First-principles data

With GGA-PBEsol, we obtain for Y₂GeMoS₈ in #119 (remark: doubtful) a hole eff. mass (directional harmonic avg.) of 1.935 m₀. With GGA-PBEsol, we obtain for MgCdTe2 in P3m1 a lowest zone-center optical phonon frequency (negative if imaginary) of 16.27 cm⁻¹. Calculations on h-BN (+2.4% uniaxial strain along [11-20]) with GFN1-xTB (tight binding) yield a computed minimum direct energy gap of 3.278 eV. Measurements on BN (hexagonal layered, P63/mmc) find a smallest direct gap of 6.36 eV (film, 300 K, photocurrent excitation spectroscopy). With r²SCAN, we obtain for TaS in #187 a computed band gap of 0.00 eV.